Simulation summary

| formula | space group | case | method | remark | ω_max(Γ) [1/cm] | experiment |
|---|---|---|---|---|---|---|
| lanthanum lutetium selenide (LaLuSe3) | P2_1/m | - | PBE | without LO-TO splitting | 196 | - |
| CSi2 | Imm2 | - | PBEsol | without LO-TO splitting | 747 | - |
| Rh2O3(II)-type In2O3 | - | - | PBE | without LO-TO splitting | 577 | In2O3 (cubic bixbyite, Ia-3): highest zone-centre phonon = 628 cm⁻¹ (powder, 300 K, Raman scattering) |
| GeBi2S2Te2 | - | 2D slab, in-plane uniaxial ε = +1.6%, ⊥ shortest lattice translation | PBEsol | without LO-TO splitting | 236 | - |
| ordered Mg0.5Zn0.5Br2 | Cmmm | - | PBE | without LO-TO splitting | 287 | - |
| cobalt nickel silicide (Co2NiSi6) | I4/mmm | - | optB88-vdW | without LO-TO splitting | 389 | - |
| Ga3PAsSb | Cm | - | PET-OMat-S (machine-learned potential) | without LO-TO splitting | 329 | - |
| ruthenium cobalt silicide (RuCo3Si8) | R-3m | - | PET-OMat-S (machine-learned potential) | without LO-TO splitting | 364 | - |
| ordered W0.5Mo0.5O3 | P4mm | - | PBE | without LO-TO splitting | 990 | - |
| LiF | Fm-3m | - | MACE-MPA-0 (machine-learned potential) | without LO-TO splitting | 260 | highest zone-centre phonon = 305.2 cm⁻¹ |
| K2PbO3 | Cmcm | - | PBE | without LO-TO splitting | 589 | - |
| Zr6AgGa2 intermetallic | P-62m | - | SevenNet-0 (machine-learned potential) | without LO-TO splitting | 171 | - |
| Ru3Ag | Cmmm | - | PBE | without LO-TO splitting | 243 | - |
| diamond (C) | - | (001)-plane biaxial strain: +1% | r2SCAN | without LO-TO splitting | 1307 | unstrained C (diamond, Fd-3m): highest zone-centre phonon = 1332 cm⁻¹ (single crystal, T2g, Raman) |
| GaAlN2 | R3m | - | PBEsol | without LO-TO splitting | 707 | - |
| Li4BN2Cl | P4/mmm | - | PBEsol | without LO-TO splitting | 1661 | - |
| TiSiC2 | P6_3mc | under 4 GPa pressure | CHGNet 0.3.0 (machine-learned potential) | without LO-TO splitting | 811 | - |
| CuInB2C2 | P-3m1 | - | PET-OMat-S (machine-learned potential) | without LO-TO splitting | 1026 | - |
| fluorite-type NiSi2 | - | - | GFN1-xTB (tight binding) | without LO-TO splitting | 185 | - |
| 1T-HfSe2 | P-3m1 | - | rev-vdW-DF2 | without LO-TO splitting | 215 | - |
| FeTeS | Pmn2_1 | under +2.25% shear between [001] and [100] | PBE | without LO-TO splitting | 337 | - |
| BC8 Si | - | (001)-plane biaxial strain: +1.5% | PET-MAD-S 1.6 (machine-learned potential) | without LO-TO splitting | 440 | unstrained Si (Fd-3m): highest zone-centre phonon = 520 cm⁻¹ (Raman scattering) |
| tantalum vanadium carbide (Ta3V7C6) | P-62m | - | PET-MAD-S 1.6 (machine-learned potential) | without LO-TO splitting | 627 | - |
| hcp Ir | - | (0001)-plane biaxial strain: -1% | MEAM (force field) | without LO-TO splitting | 276 | - |